First-principles data

Formula, Space group, Theory, Modulus of elasticity in shear (isotropic) [GPa], Isotropic Young's modulus [GPa], Aggregate Poisson's ratio, c11 [GPa], c12 [GPa], c13 [GPa], measured
L12 ZrRh3, Pm-3m, BLYP, 92.8, 239, 0.286, 277, 140, 140, -
magnesium silicide, Fm-3m, vdW-DF2, 43.2, 100, 0.162, 109, 19.7, 19.7, "shear modulus = 47.6 GPa (single crystal, isotropic average of measured single-crystal elastic constants), Young's modulus = 110 GPa (resonant ultrasound), Poisson's ratio = 0.18, C11 = 121 GPa (300 K), C12 = 22 GPa"
312 MAX phase Ti3GeC2, -, revPBE, 124, 299, 0.204, 342, 88.0, 85.2, "shear modulus = 141 GPa (speed of sound), Young's modulus = 340 GPa, Poisson's ratio = 0.196 (polycrystal, 298 K, resonant ultrasound spectroscopy)"
perovskite neodymium scandate, -, MS2, 87.1, 224, 0.285, 291, 115, 131, -